LaAg2Mg, (110) slab, about 10 Å thick (on the ordered crystal's own axes), with Ca for the outermost La by PBEsol -> mean NN distance 2.869 Å, separation of the outermost nuclei along the surface normal 8.382 Å, substituent–host nearest-neighbor distance in the film 2.936 Å
Ga2InN3 (space group P3m1, No. 156), Mg substitutional on Ga (site 2 of 4), 1 in 12 by PBEsol (remark: doubtful) -> ΔE_sub 0.65 eV
(110)-oriented NaSi2N3 surface (space group Cmc2_1, No. 36), 4.8 Å film by HSE06@PBE -> theoretical band gap Eg 3.92 eV
W2S3Se (space group Pmc2_1, No. 26), atomically thin sheet, 1 layer by PBE+D3(BJ) (remark: doubtful) -> electron affinity χ 3.90 eV
CrCoSi2 (space group P2_1, No. 4) by PBE -> formation energy per atom -0.41 eV/atom
Ru2CuSc3 (space group P-3m1, No. 164) by PBE -> mean atomic volume 16.7 Å³ per atom
(110)-oriented Ni2CoFe surface (space group Pmm2, No. 25), 8.1 Å film by r2SCAN (remark: doubtful: it includes the strain energy of another functional's geometry) -> surface energy σ 2.14 J m⁻²
InGaSbAs (space group P3m1), (11-20) surface, 8.7 Å film by SCAN -> electron affinity χ 3.96 eV
GeSn2S3Se3 (space group Cm, No. 8) by LDA -> mean atomic volume 22.3 Å³ per atom
WSeTe (space group P-3m1, No. 164), atomically thin sheet, 2 layers by HSE06@PBE -> IP 4.34 eV
(10-10)-oriented PdCo surface (space group P-3m1, No. 164), 6.8 Å film by LDA -> N(E) within ~0.2 eV of EF 1.199 states/eV per atom, near-EF spin polarization -63.40 %, maximum spin magnetic moment on a single atom 1.858 Bohr magnetons
Ga3AlN2P2 (space group P3m1), S substituting for N (next to 1 Al and 3 Ga), 25% S by PBEsol -> theoretical gap between the highest occupied and lowest unoccupied levels 0.000 eV
(100)-oriented Ni2GeSi surface (space group Pmn2_1, No. 31), 10.2 Å film by PBE -> electron work function 4.67 eV
(010)-oriented Al3P2As surface (space group Imm2, No. 44), 5.9 Å film by PBEsol -> mean NN distance 2.361 Å, film thickness t from the outermost nuclear positions 4.292 Å, shortest interatomic distance d_min 2.332 Å
InAl4P3As2 (space group Cm) by PBE+D4 (remark: doubtful: it includes the strain energy of another functional's geometry) -> formation energy per atom -0.47 eV/atom
(100)-oriented MnCaSi surface (space group P4/nmm, No. 129), 3.9 Å film by PBE -> N(E) within ~0.2 eV of EF 0.850 states/eV per atom, near-EF spin polarization -12.68 %, maximum spin magnetic moment on a single atom 3.019 Bohr magnetons
wurtzite CdTe (space group P63mc), (10-10) surface, 11.9 Å film by HSE06@PBE -> theoretical band gap Eg 1.96 eV [experiment: CdTe (wurtzite, P63mc): band gap 1.53 eV (nanostructure, micro-photoluminescence)]
(11-20)-oriented Al3NiCoAg surface (space group P3m1, No. 156), 8.4 Å film by PBE -> electron work function 4.67 eV
(101)-oriented Ni2SrAs2 surface (space group I4/mmm, No. 139), 11.4 Å film by RPBE -> theoretical band gap Eg 0.00 eV [experiment: bulk Ni2SrAs2 (I4/mmm): band gap 0 eV (a metal, no gap)]
SnCu6Ge (space group Pmm2, No. 25), neutral Sn vacancy, 32-atom cell by PBEsol -> N(E) within ~0.4 eV of EF 0.290 states/eV per atom
SnSi3C2Ge2 (space group Pmm2), Sb substituting for Ge (2-fold site), under +3% of biaxial strain in the (001) plane (on the ordered crystal's own axes), 1 in 8 by PET-MAD-S 1.6 (machine-learned potential) -> ΔE_sub 0.04 eV
V2Si3C5 (space group P3m1), Sb substituting for Si (site 2 of 3), 1 in 12 by PBE -> a-axis length 3.136 Å, lattice constant c 13.11 Å, mean distance between the dopant and its 4 nearest neighbours 2.090 Å, ΔV/V (per-atom volumes) 2.179 %
Ga3Al5Sb8 (space group Cm) by PBE+D3 -> effective mass of electrons 0.05 m_0
HfSeTe, neutral Te-on-Se antisite in a sheet, 48-atom cell by r2SCAN (remark: doubtful) -> electron work function 4.74 eV